DFT results

DFT-r2SCAN gives GeB2Te in I-42d, #122 a bulk modulus of 106 GPa.

DFT-r2SCAN gives wayneburnhamite (Pb3Ca2Si3O11) a bulk modulus of 48 GPa.

r2SCAN+rVV10 predicts that In3PO4 in P63, #173 has a bulk modulus of 23 GPa.

DFT-r2SCAN gives VLiK2O4 in C2/m, #12 a bulk modulus of 41 GPa.

r2SCAN+rVV10 gives Ga3AsS3 in Pmn21, #31 a bulk modulus of 44 GPa.

DFT-r2SCAN predicts that BiSrKTeO6 in P21, #4 has a bulk modulus of 108 GPa.

DFT-r2SCAN predicts that GaBiO3 in Pc, #7 has a bulk modulus of 88 GPa.

r2SCAN+rVV10 predicts that CuGe2P3 in Cc has a bulk modulus of 93 GPa. In experiments on CuGe2P3 (alloy, F-43m), the bulk modulus is 86.7 GPa.